Computed values

LaAlGeO₅ (C2/c), neutral oxygen vacancy (next to 2 Al), 32-atom cell by HISS => computed widest gap near the Fermi level 3.719 eV, computed gap between filled and empty levels 2.786 eV
Sr₂SnSe₄ (Ama2), phosphorus on the selenium site (4-fold site), 1 in 16 by r2SCANh (remark: doubtful) => computed widest gap near the Fermi level 1.202 eV
SrGa₂Se₂Te₂ (Cccm), antimony on the selenium site, 1 in 8 by TPSSh => computed widest gap near the Fermi level 0.902 eV, computed gap between filled and empty levels 0.902 eV, net spin moment of the cell 1 μB, largest spin moment on one atom 0.447 μB
Li₂AgTlCl₆ (R3), germanium on the thallium site, 1 in 4 by HSE06 hybrid DFT => computed widest gap near the Fermi level 2.542 eV, computed gap between filled and empty levels 0.868 eV, net spin moment of the cell 1 μB, largest spin moment on one atom 0.280 μB
MgHgTe2 (C2/c), Se substituting for Te, 1 in 16 by vdW-DF-cx => computed widest gap near the Fermi level 1.479 eV, computed gap between filled and empty levels 1.479 eV
Ba2Ta2O7 (Cmcm) by HSE06 hybrid DFT => computed widest gap near the Fermi level 4.399 eV, computed gap between filled and empty levels 4.399 eV
MoSSe (Pmma), neutral sulfur-on-selenium antisite defect, 24-atom cell by DFT-LDA => computed widest gap near the Fermi level 0.736 eV, computed gap between filled and empty levels 0.736 eV; vs experiment: MoSSe (P3m1): optical gap 1.68 eV (film, 1 layer, photoluminescence)
ordered Cd₀.₇₅Zn₀.₂₅Te (I4̄2m), antimony on the cadmium site (site 1 of 2), 1 in 12 by HSE06 hybrid DFT => computed widest gap near the Fermi level 0.407 eV, computed gap between filled and empty levels 0.000 eV
CsBr₃ (Pnma) by PBE0 => computed widest gap near the Fermi level 4.245 eV, computed gap between filled and empty levels 4.245 eV
Sn4Ge2STe5 (P3m1), Sb substituting for Te (site 5 of 5), 1 in 20 by HSE06 hybrid DFT (remark: doubtful: the cells may differ in a second way, such as a distortion that only some of them made, so their differences needn't come from the stated change) => computed widest gap near the Fermi level 0.469 eV
SnSi7C8 (Pmm2), Ge substituting for Si (site 5 of 5), 7.14% Ge by optPBE-vdW => computed widest gap near the Fermi level 1.212 eV, computed gap between filled and empty levels 1.212 eV
tiemannite (HgSe), tin on the mercury site, 1 in 16 by r2SCAN meta-GGA => computed widest gap near the Fermi level 0.328 eV, computed gap between filled and empty levels 0.328 eV; vs experiment: undoped HgSe (F-43m): band gap 0.0 eV (zero-gap material)